Simulation summary

With r2SCAN, we obtain for CuSO4·5H2O [P-1] a cell length a of 5.956 angstrom, a length of lattice vector b of 6.024 angstrom, a c-axis length of 10.683 angstrom, a unit-cell parameter α of 77.43 deg and a unit-cell angle β of 82.29 deg. Measurements on CuSO4·5H2O (P-1) find a = 5.968, b = 6.096, c = 10.637 Å (single crystal, 100 K, single-crystal X-ray diffraction, on the paper's own axes). With rev-vdW-DF2, we obtain for C16 NiZr2 a G (polycrystalline average) of 21.7 GPa, an E (polycrystalline average) of 61.5 GPa, a ν (polycrystalline) of 0.419, an elastic constant C11 of 170 GPa, an elastic constant C12 of 129 GPa and an elastic constant C13 of 93.4 GPa. Measurements on it find a C11 of 159 GPa (CuAl2 (C16) type), a C12 of 128.2 GPa (single crystal, 293 K) and a C13 of 85.7 GPa (single crystal, 293 K). Measurements on NiZr2 (I4/mcm) find a Young's modulus of 76.82 GPa (polycrystal, film, nanoindentation). With optB86b-vdW, we obtain for zircon-type O4VYb a volume per atom of 13.1 Å³/atom. In the lab, it shows a volume of 12.87 Å³/atom (diffraction). Calculations on C-type O3Y2 with r²SCAN+D3 yield an elastic constant C33 of 225 GPa, an elastic constant C44 of 75.1 GPa and an elastic constant C66 of 75.1 GPa. When it is measured, the C44 is 74.6 GPa (single crystal, 295 K, Brillouin spectroscopy).